First-principles data

In5GaP5As (P3m1) was studied in GGA-PBEsol, where its atomic volume equals 25.0 Å^3/atom. Lu4ScCd5 (P4/mmm) was studied in GGA-PBEsol, where its atomic volume equals 23.1 Å^3/atom. When C16H8F6O6S2 (P-1) at ambient pressure is measured, the volume is 11.34 Å³/atom (100 K, diffraction). Within r²SCAN+D3(BJ), C16H8F6O6S2 (P-1) (at 3 GPa) (remark: doubtful: the cell isn't fully relaxed) is found to have an atomic volume of 9.6 Å^3/atom. In experiments on PbZrO3 (Pbam), the volume is 14.27 Å³/atom (100 K, diffraction). Within SevenNet-0 (machine-learned potential), PbZrO3 (R-3) is found to have an atomic volume of 18.2 Å^3/atom. AuNiF6 (R-3) was studied in PET-OMat-S (machine-learned potential), where its atomic volume equals 13.5 Å^3/atom. EuNiSn3 (I4mm) (+0.8% biaxial strain in the (001) plane) was studied in PET-OMat-S (machine-learned potential), where its atomic volume equals 24.7 Å^3/atom. Ca2PtNi3 (R-3m) was studied in r²SCAN, where its atomic volume equals 15.9 Å^3/atom. Cu7Cd (Fm-3m) (-0.75% uniaxial strain along [001]) was studied in r²SCAN, where its atomic volume equals 12.6 Å^3/atom. In the lab, Cs2TlCl5 (Pnma) shows a volume of 32.49 Å³/atom (diffraction). Cs2TlCl5 (I4mm) was studied in LAK, where its atomic volume equals 36.3 Å^3/atom. Within PET-OMAD-S+D3(BJ) (machine-learned potential), VNbO5 (P4/nmm) (-0.75% uniaxial strain along [100]) is found to have an atomic volume of 12.8 Å^3/atom. When unstrained BiNbO4 (P-1) is measured, the volume is 13.55 Å³/atom (diffraction). Within r²SCAN, BiNbO4 (C2/c) (+1.5% biaxial strain in the (010) plane) is found to have an atomic volume of 13.4 Å^3/atom. Within CHGNet 0.3.0 (machine-learned potential), Y3NiLiCuAl3 (P-62c) is found to have an atomic volume of 19.6 Å^3/atom.